Computed values

[PBEsol] PtAu2Zn (P4mm, No. 99) (remark: without LO-TO splitting): highest zone-center phonon frequency = 204 cm-1
[PET-MAD-S 1.6 (machine-learned potential)] MgYAu2Cd2 (P-3m1, No. 164), +1.5% biaxial strain in the (0001) plane (remark: without LO-TO splitting): highest zone-center phonon frequency = 235 cm-1
[PBEsol] Ta2CO (P4/mmm) (remark: without LO-TO splitting): highest zone-center phonon frequency = 538 cm-1
[MACE-MPA-0 (machine-learned potential)] BaMgAuAg (R3m, No. 160) (remark: without LO-TO splitting): highest zone-center phonon frequency = 220 cm-1
[HSE06] CsPdCl3 (C2/m, No. 12), on the lattice of CsPdBr3 (remark: without LO-TO splitting): highest zone-center phonon frequency = 338 cm-1
[r2SCAN] BaCa3Zn2 (P4mm) (remark: without LO-TO splitting): highest zone-center phonon frequency = 171 cm-1
[PBEsol] SrCaZn2Cl8 (I-4, No. 82) (remark: without LO-TO splitting): highest zone-center phonon frequency = 289 cm-1
[r2SCAN] TaNbAsN (Pmm2, No. 25) (remark: without LO-TO splitting): highest zone-center phonon frequency = 515 cm-1
[PET-MAD-S 1.6 (machine-learned potential)] Ag2PbZrS2Se2 (C2) (remark: without LO-TO splitting): highest zone-center phonon frequency = 343 cm-1
[PBEsol] Mo2IrNi (Pmmm, No. 47) (remark: without LO-TO splitting): highest zone-center phonon frequency = 249 cm-1
[r2SCAN] Zr3Zn (Pmmm) (remark: without LO-TO splitting): highest zone-center phonon frequency = 194 cm-1
[r2SCAN] tetragonal silicon disulfide (remark: without LO-TO splitting): highest zone-center phonon frequency = 546 cm-1; vs experiment: SiS2 (bulk chain structure of edge-sharing tetrahedra, Ibam): highest zone-centre phonon = 630 cm⁻¹ (Raman)
[PBEsol] CdHgZn2Se4 (Cm, No. 8) (remark: without LO-TO splitting): highest zone-center phonon frequency = 210 cm-1
[PET-OMat-S (machine-learned potential)] Mg2Sc2MoWO8 (C2/m, No. 12), at 5 GPa (remark: not the ground state; doubtful: it relaxed to a cell whose proportions differ from the given one's by over 8%; without LO-TO splitting): highest zone-center phonon frequency = 618 cm-1
[r2SCAN] delafossite LaCuO2, -2.4% biaxial strain in the (0001) plane (remark: without LO-TO splitting): highest zone-center phonon frequency = 656 cm-1; vs experiment: unstrained LaCuO2 (3-layer polytype, R-3m): highest zone-centre phonon = 652 cm⁻¹ (powder, Raman)
[PBEsol] Cu5As (Cmmm), on the lattice of Fe5As (remark: without LO-TO splitting): highest zone-center phonon frequency = 281 cm-1